DFT results

Q: What does HSE06, with r2SCAN's spin-orbit correction give for In2Si2O7 (Fd-3m) (wavelength: 248, thickness: 2000, diameter: 80, bias: 5, gap: HSE06, bands: semilocal)?
A: The theoretical photodiode band gap is 3.71 eV.

Task: estimate the DFT-r2SCAN result for a (100)-oriented surface of Ge3Nb12Sb (Fm-3).
Answer: E_surf 2.18 J m-2

Q: What does r2SCAN, of the electrons alone, at long wavelengths give for Mg3MoAs2S2 (P63/mmc)?
A: The birefringence is 1.015 and the index of refraction is 3.416.

Task: estimate the r2SCAN+rVV10 result for MgAl8NO13F3 (P-1).
Answer: ρ_calc 3.65 g cm⁻³, E_compound − E_competing phases 121 meV per atom, energy of cohesion 5.97 eV atom⁻¹ and DOS at the Fermi level 0.19 per eV per atom

Q: What does DFT-HSE06 give for LaN3O3SrTa2 (Pmc2_1)?
A: The theoretical minimum direct band gap is 2.46 eV and the ρ_calc is 8.59 g cm⁻³.

Task: estimate the DFT-r2SCAN result for a (0001)-oriented surface of thallium indium disulfide (R-3m).
Answer: ionization potential (IP) 4.49 eV

Task: estimate the DFT-r2SCAN result for O9Sr3V2W (P4/mmm).
Answer: max. atomic moment 1.04 μ_B, μ0M 0.00 T, magnitude of the spin polarisation of the Fermi-level density of states 0.00 % and E(lowest non-FM order) − E(FM) -34 meV per magnetic atom

Q: What does DFT-r2SCAN give for a (001)-oriented surface of LaLiMg2 (P4/nmm) (a different cut)?
A: The work function is 2.96 eV.

Q: What does DFT-HSE06 give for Ga2HgO4 (Pnma)?
A: The theoretical minimum direct band gap is 3.24 eV.

Task: estimate the r2SCANh result for ZnP2 (P41212).
Answer: average volume per atom 19.7 Å^3/atom
In the lab, it shows a volume of 19.99 Å³/atom (diffraction).

Task: estimate the DFT-r2SCAN result for Ta2Zn3Al14Ge (P4/nmm).
Answer: mean interband contribution to Im ε between 800 and 2500 nm 110.5, average C_abs/V of a small sphere in water (λ = 700–1350 nm) 1.9 μm² per μm³ and average C_abs/V of a small sphere in water (λ = 400–700 nm) 8.3 μm² per μm³

Q: What does DFT-HSE06 give for Pb2Bi2Ti4O13 (Imm2)?
A: The heat of formation is -2.27 eV atom⁻¹.

Q: What does DFT-HSE06 give for AlCuP4Si2 (I-4)?
A: The average volume per atom is 18.5 Å^3/atom.

Task: estimate the r2SCAN, intrinsic part, bands filled at 300 K result for Bi3O3S (P-31m).
Answer: spin-Hall conductivity (SHC) at the r²SCAN level -280 ħ/e S/cm and r2SCAN spin Hall conductivity with spin polarization parallel to the spin current 135 ħ/e S/cm

Q: What does DFT-r2SCAN give for C2Hf4InSn (P-6m2)?
A: The rigidity modulus is 100 GPa and the Young's modulus of elasticity is 243 GPa.

Task: estimate the DFT-r2SCAN result for a (110)-oriented surface of α-molybdenum disilicide (I4/mmm).
Answer: work function 4.09 eV
In the lab, MoSi2 (I4/mmm) shows a work function of 4.73 eV.

Q: What does Boltzmann equation in r2SCAN give for beryllium silicate (I-42d) (temperature: 300)?
A: The Tr(κL)/3 at 300 K from DFT (r2SCAN) and the Boltzmann transport equation is 85.16 W/m·K, the lattice thermal conductivity along the least conductive direction at 300 K (r2SCAN) is 84.3 W/m·K, the ratio of maximum to minimum directional lattice thermal conductivity at 300 K from the Boltzmann transport equation with the r2SCAN functional is 1.02, the mean fractional phonon linewidth at T = 300 K from r²SCAN Boltzmann transport calculations is 0.31 % and the proportion of κL due to wave-like phonon tunnelling at 300 K (Boltzmann equation, r2SCAN) is 0.73 %.

Task: estimate the DFT-r2SCAN result for Cu3Te3Y (R-3).
Answer: average volume per atom 23.9 Å^3/atom

Q: What does strained cells' stresses (r2SCAN) give for InRhS3 (I41/amd) (temperature: 600, bands: hse06, carriers: electrons, doping: 19)?
A: The longitudinal modulus CL as entered in AMSET is 120 GPa.

Task: estimate the DFT-r2SCAN result for Lu6TcO12 (R-3) (remark: the magnetic order is undecided).
Answer: max. atomic moment 0.58 μ_B, μ0M 0.05 T and E(lowest non-FM order) − E(FM) -1 meV per magnetic atom

Task: estimate the r2SCANh, of the electrons alone, at long wavelengths result for Ba3NNb5O14 (Pc).
Answer: birefringence 0.073 and index of refraction 2.227

Task: estimate the DFT-HSE06 result for AsGeLiO5 (C2/m) (temperature: 300).
Answer: HSE06 BTE lattice thermal conductivity κL in the best-conducting direction at 300 K 4.90 W/m·K, directionally averaged lattice thermal conductivity κL of the isotopically pure crystal at 300 K from the HSE06 phonon BTE 3.28 W/m·K, Γ_4ph/Γ_total of heat-carrying modes (300 K, BTE, HSE06) 28.9 %, phonon mean-free-path at a normalised accumulated thermal conductivity of 0.5 at 300 K (Peierls–Boltzmann equation, HSE06) 9.3 nm, 300 K lattice thermal conductivity (LTC) along a from the Peierls–Boltzmann equation using HSE06 4.90 W/m·K and lattice contribution to the thermal conductivity along b at 300 K (Boltzmann transport, HSE06 hybrid functional) 4.09 W/m·K

Q: What does DFT-r2SCAN give for orthorhombic LaScO3 (Pnma)?
A: The ε_elec from r2SCAN is 4.63.

Task: estimate the DFT-r2SCAN result for lithium tantalate (P2_1/c).
Answer: ρ_calc 7.01 g cm⁻³ and energy of cohesion 6.50 eV atom⁻¹
As measured, LiTaO3 (R3c) has a density of 7450 kg/m³, or 7.45 g/cm³ (single crystal, trigonal 3m).

Q: What does PBEsol with the coupling to phonons give for scandium monotelluride (P4/nmm)?
A: The Sommerfeld coefficient is 4.20 mJ/(mol K²).

Task: estimate the DFT-r2SCAN result for YMo(BO3)2 (R-3).
Answer: net spin moment 0.00 μ_B/atom

Q: What does r2SCAN+U give for Li2Mn2OF6 (P-1)?
A: The rigidity modulus is 28 GPa and the Young's modulus of elasticity is 72 GPa.

Task: estimate the DFT-HSE06 result for AlGeO3 (P-3).
Answer: heat of formation -2.27 eV atom⁻¹

Task: estimate the DFT-r2SCAN result for hexagonal Sb2Te (P-3m1).
Answer: heat of formation -0.07 eV atom⁻¹

Q: What does DFT-r2SCAN give for zirconium digermanide (Cmcm)?
A: The rigidity modulus is 79 GPa and the Young's modulus of elasticity is 193 GPa.

Task: estimate the r2SCAN with the gap of HSE06, with independent particles result for InScSeTe (R3m).
Answer: film k at 365 nm 2.06 and thin-film refractive index (n) at λ = 365 nm 3.64

Task: estimate the HSE06 with spin-orbit coupling where it matters, over all directions result for SrTe2Tl2 (R-3m) (carriers: both).
Answer: me* 0.34 m₀